DFT results

We ran HSE on ordered Ba0.5Sr0.5Be2P2 (space group P4/mmm) and found that its calculated bandgap energy is 0.9 eV. We ran HSE on LaTiSbO6 (space group P312) and found that its calculated bandgap energy is 4.7 eV. When alpha-PbO (space group P4/nmm) is calculated with DD-r2SCANH with spin-orbit coupling, the calculated bandgap energy is 2.3 eV. As measured, it has a band gap of 1.8 eV (tetragonal alpha-PbO (litharge), single crystal, reflectivity). When K2MgCdP2 (space group Ibam) is calculated with r2SCAN+rVV10, the calculated bandgap energy is 1.6 eV.